Computed values

1. trigonal Ge3Si2C3 (space group P3m1, #156): DFT-r2SCAN density of states within about 0.2 eV of the Fermi level 0.247 states/eV per atom
2. nickeline (NiAs) (space group P63/mmc), at 10 GPa: DFT (LDA) volume 13 Å³/atom [experiment: NiAs (P63/mmc) at ambient pressure: volume 14.07 Å³/atom (diffraction)]
3. trigonal SnSiSSe3 (space group P3m1, #156): rev-vdW-DF2 (remark: doubtful: it includes the strain energy of another functional's geometry) formation energy -0.3 eV/atom
4. CaY2CrO6 (space group R-3), at 8 GPa: LAK magnetic moment 0.2 μB/atom
5. cubic perovskite barium titanate, +1% uniaxial deformation along [110]: PET-MAD-S 1.6 (machine-learned potential) lowest optical phonon at the zone centre (negative if imaginary) -233.3 cm⁻¹
6. tetragonal AlIrRuTi (space group P4mm, #99): PET-OMat-S+D3(BJ) (machine-learned potential) (remark: without LO-TO splitting) highest zone-center phonon 417 cm-1
7. orthorhombic Zn3Ag3Ge2 (space group Pmm2, #25): DFT-r2SCAN density of states within about 0.2 eV of the Fermi level 0.299 states/eV per atom
8. TiSi2C3 (space group P3m1): DFT (LDA) electron effective mass 0.93 m_e
9. tetragonal Au6CoSi (space group P4/mmm, #123): DFT-PBE (remark: doubtful: it includes the strain energy of another functional's geometry) formation energy 0.3 eV/atom
10. cubic TiZrBa2O6 (space group Fm-3m, #225), -0.5% uniaxial deformation along [111]: DFT-r2SCAN (remark: doubtful: the result may have an error that comes from the set-up or the analysis) electron effective mass 0.66 m_e
11. WTiO4 (space group Cmmm): PET-OMAD-S (machine-learned potential) (remark: without LO-TO splitting) highest zone-center phonon 693 cm-1
12. cubic AlGa3N4 (space group P-43m, #215): DFT (LDA) volume 11 Å³/atom
13. rhombohedral SnSiGe2 (space group R3m, #160): DFT-PBE (remark: doubtful: it includes the strain energy of another functional's geometry) formation energy 0.1 eV/atom
14. tetragonal InAl3N4 (space group I4/mmm, #139): DFT-PBEsol volume 10 Å³/atom
15. trigonal Na2SO (space group P31m, #157): DFT-PBE lattice constant a 7.178 Å, lattice constant c 4.839 Å, density 2.169 g/cm³, mean distance to the nearest neighbour 2.057 Å
16. monoclinic VMgAsO6 (space group Cm, #8), under 3 GPa pressure: GLLB-SC hole mass (harmonic mean over directions) 2.378 m_e
17. tetragonal NbTiPb2O6 (space group P4/mmm, #123): DFT-PBE lattice constant a 4.030 Å, lattice constant c 8.057 Å, density 8.262 g/cm³, mean distance to the nearest neighbour 2.157 Å, shortest distance from Ti to its first shell of neighbours 2.002 Å, longest distance from Ti to its first shell of neighbours 2.015 Å
18. trigonal W4S2Se3Te3 (space group P3m1, #156): optB88-vdW (remark: doubtful: it includes the strain energy of another functional's geometry) formation energy -0.4 eV/atom
19. Ta2C (space group P-31m): DFT-PBE volume 14 Å³/atom [experiment: Ta2C (P-3m1): volume 13.77 Å³/atom (293 K, diffraction)]
20. germanium selenide, freestanding sheet: DFT-HSE06 ionization potential 4.4 eV
21. tetragonal BiBa2ScO6 (space group P4/mmm, #123), P4/mmm ordered phase, 67% dissimilar pairs: DFT-r2SCAN formation energy -2.7 eV/atom
22. NbAl2 (space group I4/mmm), at 3 GPa: DFT-PBEsol change in volume -2.184 %
23. tetragonal Zn4GeSiO8 (space group I-4, #82), +1.5% uniaxial deformation along [001]: DFT-PBE calculated smallest direct gap 2.501 eV
24. tetragonal Zr2GeSiO8 (space group I-4, #82): SevenNet-0 (machine-learned potential) volume 10 Å³/atom
25. hexagonal NbTaN2 (space group P-6m2, #187): DFT (LDA) density of states within about 0.4 eV of the Fermi level 0.099 states/eV per atom
26. monoclinic IrPd2PtSi4 (space group Pm, #6): DFT-r2SCAN volume 15 Å³/atom
27. orthorhombic NiPdPtFe (space group Pmmm, #47): DFT-PBEsol formation energy -0.1 eV/atom
28. B2 AuTi: TPSS volume 17 Å³/atom [experiment: volume 17.23 Å³/atom (diffraction)]
29. trigonal Al2ScBN4 (space group P3m1, #156): DFT-r2SCAN volume 10 Å³/atom
30. HfZr3N4 (space group C2/m): LAK (remark: doubtful: it includes the strain energy of another functional's geometry) formation energy -1.8 eV/atom
31. tetragonal yttrium tantalate (space group P-4m2, #115): r²SCAN+D3(BJ) formation energy -3.4 eV/atom [experiment: YTaO4 (M' monoclinic, P2/c): formation enthalpy -2067 kJ/mol (powder, 298 K, oxide melt solution calorimetry with literature oxide enthalpies)]
32. tetragonal La2PN (space group P4/mmm, #123): DFT-PBE formation energy -1.2 eV/atom